Computed values

SnIn₂O₅ in Cmcm, no. 63 was studied in r²SCAN, where its lowest zone-center optical phonon frequency (negative if imaginary) equals 88.11 cm⁻¹, its direction-averaged lattice contribution to the thermal conductivity at 300 K equals 8.450 W/(m K) and its average lattice thermal conductivity of the isotopically pure crystal at 300 K equals 8.478 W/(m K).

Within r²SCAN, Mg4ZnO5 in R-3m (-0.8% biaxial strain in the (0001) plane) is found to have a V/N of 9.2 Å^3/atom.

ordered Mg₀.₄Cd₀.₆Te in R3m, no. 160 was studied in r²SCAN+rVV10, where its theoretical band-gap energy equals 1.61 eV. Experiment gives Mg0.4Cd0.6Te (alloy, F-43m) a band gap of 2.35 eV (film, 5 K).

Within GGA-PBEsol, Ru₃Ti₂ in I4/mmm, no. 139 is found to have a DOS near E_F (about ±0.2 eV) of 0.791 states/eV per atom, a VRH shear modulus G of 108.4 GPa, a VRH Young's modulus of 283.3 GPa, an elastic stiffness coefficient c11 of 419.6 GPa, an elastic stiffness coefficient c12 of 156.4 GPa and an elastic stiffness coefficient c13 of 160.5 GPa.

VLiNaKSe₄ in I4̄, no. 82 was studied in r²SCAN+D3(BJ) (remark: without LO-TO splitting), where its highest optical phonon frequency at Γ equals 372 cm⁻¹.

Within GGA-PBEsol, PdIrO₂ in R3̄m, no. 166 is found to have a ρ_0λ within the basal plane of 17.53 10⁻¹⁶ Ω m², a VRH Poisson's ratio of 0.390, a polycrystalline longitudinal sound velocity of 4.992 km s⁻¹, an isotropic aggregate V_S of 2.122 km s⁻¹ and a θ_D from the mean sound velocity of 308.9 K.

Within LDA, ordered AgBSe₀.₅Te₁.₅ in C2, no. 5 (+3% biaxial strain in the (001) plane) is found to have a theoretical minimum direct energy gap of 0.846 eV.

Within GGA-PBEsol, RbPTe₃ in Immm, no. 71 is found to have a density ρ of 5.149 g/cm3, a mean nearest-neighbour (NN) spacing of 2.734 Å, an a-axis length of 7.527 Å, a b-axis lattice constant of 7.839 Å, a c lattice constant of 10.91 Å and a mean first-shell distance at the Te site of 2.537 Å.